Computed values

crystal & symmetry & case & functional & remark & result & observed \\
\hline
SrLa2PbO6 & R-3 & - & SevenNet-l3i5 (machine-learned potential) & - & energy of formation -2.53 eV per atom & - \\
RbLi2SbCl6 & R-3 & - & HSE06 & - & theoretical smallest direct gap 4.174 eV; hole mass (harmonic mean over directions) 4.620 m_e & - \\
ytterbium dichloride & Pnnm & fixed YbBr$_{2}$ cell & PBEsol & 4f levels left out & shear modulus (Hill average) 12.94 GPa; Young's modulus (Hill average) 30.90 GPa; Poisson's ratio (Hill average) 0.194; longitudinal speed of sound in a polycrystal 2.783 km/s; transverse speed of sound in a polycrystal 1.715 km/s & - \\
C$_{17}$H$_{15}$NO$_{4}$ & P1 & - & r2SCAN0 & - & theoretical band gap 4.40 eV & - \\
Al$_{4}$AgCoRu$_{3}$ & Fmm2 & - & PBEsol & - & spin polarisation near the Fermi level -30.19 %; largest spin moment on one atom 1.554 μB & - \\
VGaO3 & P63/mmc & - & PBEsol+SOC & - & theoretical band gap 0.00 eV & - \\
InAg$_{3}$Y$_{4}$ & P4/mmm & - & PBEsol & - & theoretical band gap 0.00 eV & - \\
InZn$_{2}$Sc$_{3}$ & P4/mmm & - & r2SCAN & - & density of states within about 0.2 eV of the Fermi level 0.674 states/eV per atom & - \\
MoLa$_{2}$O$_{6}$ & I$\bar{4}$2m & - & HSE06 & - & theoretical smallest direct gap 5.088 eV; median energy of the optical transitions 9.420 eV & band gap 3.65 eV (powder, absorption edge from reflection spectrum) \\
Sn$_{2}$Ba$_{3}$GeF$_{18}$ & R32 & - & r2SCAN & - & volume 17.3 Å³ per atom & - \\
ZrSiC$_{2}$ & P3m1 & biaxially strained by -0.75% in the (0001) plane & LDA & - & theoretical smallest direct gap 0.178 eV & - \\
CoFe$_{3}$Nb$_{2}$ & P6$_{3}$/mmc & under an applied pressure of 12 GPa & PBEsol & - & density of states within about 0.4 eV of the Fermi level 1.268 states/eV per atom; spin polarisation near the Fermi level 8.40 %; largest spin moment on one atom 0.780 μB; magnetocrystalline anisotropy (positive for an easy axis) 0.019 meV/atom; magnetocrystalline anisotropy per volume (positive for an easy axis) 0.263 MJ/m³; orbital moment of the most magnetic element 0.017 μB & - \\
InGeTe$_{3}$ & R$\bar{3}$ & biaxially strained by -4.5% in the (0001) plane & HSE06+D3 & - & theoretical band gap 0.67 eV & - \\
IrRu8 & I4/mmm & on the lattice of IrCu8 & GAM & - & theoretical band gap 0.00 eV & - \\
Co$_{4}$NbTi$_{3}$ & R$\bar{3}$m & - & PET-OMat-S (machine-learned potential) & - & elastic constant C44 28.43 GPa; Poisson's ratio (Hill average) 0.395; longitudinal speed of sound in a polycrystal 5.491 km/s; transverse speed of sound in a polycrystal 2.284 km/s; elastic Debye temperature 323.1 K & - \\
TiHf$_{3}$Ba$_{4}$O$_{11}$ & P4mm & - & r2SCAN & - & density 7.647 g/cm³; mean distance to the nearest neighbour 2.220 Å; lattice constant a 5.833 Å; lattice constant c 8.351 Å; mean distance from the Ba site to its first shell of neighbours 2.904 Å & - \\